Simulation summary

- Y3Pd4 [R-3], uniaxial strain ∥ [0001]: +3%: PET-MAD-S 1.6 (machine-learned potential) strain energy E_s 4.414 meV per atom, uniaxial stress (tension positive) 2.242 GPa
- Sn3Si4C5Ge2 [Cm]: PBEsol V/N 15.1 Å³/atom
- Ti2MoCN2 [P-3m1]: MACE-MPA-0 (machine-learned potential) V/N 10.0 Å³/atom
- WS2 [P6_3/mmc], +2.4% equibiaxial strain in (0001): PBE+D3(BJ) (remark: without LO-TO splitting) highest optical phonon frequency at Γ 427 cm-1; vs measured: unstrained WS2 (P63/mmc): highest zone-centre phonon 438.3 cm⁻¹ (powder, 300 K, infrared reflectance)
- alpha-PbO2-type SnO2 [Pbcn]: PBEsol Voigt–Reuss–Hill shear modulus 81.47 GPa, VRH-averaged elastic modulus E 212.8 GPa, ν (Hill average) 0.306, longitudinal wave velocity of the polycrystalline aggregate 6.459 km/s, polycrystalline transverse sound velocity 3.414 km/s; vs measured: SnO2 (P42/mnm): Young's modulus 263 GPa (298 K), Poisson's ratio 0.291 (polycrystal, 293 K), longitudinal speed of sound 7.046 km/s (single crystal, Voigt-Reuss-Hill average of ultrasonic elastic constants); SnO2 (rutile, P42/mnm): shear modulus 101.67 GPa (298 K, Hill average from single-crystal constants, ultrasonic pulse), transverse speed of sound 3.84 km/s
- TiGe2 [Immm]: r2SCAN+D3(BJ) electronic DOS g(E_F) 0.510 states/eV per atom, ⟨v_F⟩ 6.344 10⁵ m/s
- Ni4InBi [F-43m]: WC net spin moment 0.00 μB per atom
- ZnCu2SnO4 [P4mm]: PBE+U (remark: doubtful) near-Fermi-level density of states (DOS, window half-width ≈ 0.2 eV) 0.283 states/eV per atom
- AlCu [P4/nmm]: EAM (force field) (remark: doubtful: it relaxed to a cell whose proportions differ from the given one's by over 8%) V/N 14.5 Å³/atom; vs measured: AlCu (C2/m): volume 14.03 Å³/atom (diffraction)
- TaNb4N5 [Amm2], -0.8% equibiaxial strain in (001): r2SCAN V/N 10.7 Å³/atom
- Rb4Cr5O12 [P1]: PBE+U V/N 15.3 Å³/atom
- 2H-Ge, +2.4% equibiaxial strain in (0001): PBEsol lattice constant a 4.102 Å, unit-cell parameter c 6.559 Å, theoretical density 5.046 g/cm³, average nearest-neighbor distance 2.483 Å, minimum first-shell coordination distance d_min of Ge 2.483 Å, longest center-to-vertex distance in the Ge coordination polyhedron 2.499 Å; vs measured: Ge (P63/mmc): a = 3.986, c = 6.577 Å (nanostructure, synchrotron X-ray diffraction); unstrained Ge (fcc, Fd-3m): density 5.32 g/cm³ (293 K)
- Ca3PCl3 [Pm-3m]: PBE0 calculated lowest direct bandgap 3.426 eV
- Li2In2SeS3 [C2]: PBE0 calculated lowest direct bandgap 3.703 eV
- ThCo2Ge2 [P4/nmm], AFM, alternating (100) planes: PBEsol (remark: doubtful) largest local magnetic moment (spin contribution) 0.000 μB
- SnSiGe2 [P6_3mc]: GFN1-xTB (tight binding) V/N 25.7 Å³/atom
- Zr2CN [R-3m]: LDA formation energy from the elements -1.60 eV per atom
- Y2O3 [R-3c], in the unit cell of In2O3: PBE calculated lowest direct bandgap 5.066 eV; vs measured: unstrained Y2O3 (Ia-3): band gap 5.8 eV
- Cu3CoNi2P3 [Amm2]: PBE+rVV10L electronic DOS g(E_F) 0.523 states/eV per atom
- AlP [P-6m2], under 2 GPa pressure: r2SCAN+rVV10 V/N 16.2 Å³/atom
- MgBi2TiO6 [R-3]: revPBE V/N 13.1 Å³/atom
- LaAlPb [I4_1md]: r2SCAN+D3(BJ) (remark: doubtful: it includes the strain energy of another functional's geometry) formation energy from the elements -0.51 eV per atom
- sellaite (MgF2): GW (G0W0@PBEsol) calculated lowest direct bandgap 11.51 eV; vs measured: band gap 12.4 eV (reflectance)
- NaAgS [Pnma]: PBE V/N 24.3 Å³/atom